[DFT-PBEsol] delta-tungsten mononitride(112̄0) slab, film thickness 8.5 Å: vacuum work function = 4.56 eV [experiment: WN (phase not stated): work function 5 eV (capacitor top electrode material)]
[DFT-PBE] spinel titanium disulphide(001) slab, film thickness 7.2 Å: vacuum work function = 5.73 eV
[DFT-PBE] 1T-platinum ditelluride(101̄0) slab, film thickness 14.0 Å: vacuum work function = 4.87 eV [experiment: PtTe2 (1T, P-3m1): work function 4.65 eV (single crystal, (001) face, ultraviolet photoelectron spectroscopy)]
[DFT-PBE] GeO2 [I41/amd], (001) surface, 6.8 Å film: vacuum work function = 6.90 eV [experiment: GeO2 (rutile, P42/mnm): work function 5.5 eV]
[DFT (LDA)] lanthanum aluminum germanide(110) slab [I4₁md, tetragonal], film thickness 6.2 Å: vacuum work function = 3.63 eV
[DFT-PBEsol] Ge1 Ni2 Si1(100) slab [P2₁, monoclinic], film thickness 9.2 Å: vacuum work function = 4.68 eV
[DFT-PBE] intermetallic K₂Au₃(100) slab [Immm, orthorhombic], film thickness 9.7 Å: vacuum work function = 2.97 eV
[DFT-PBEsol] intermetallic TaW(010) slab [Cmmm, orthorhombic], film thickness 9.1 Å: vacuum work function = 4.84 eV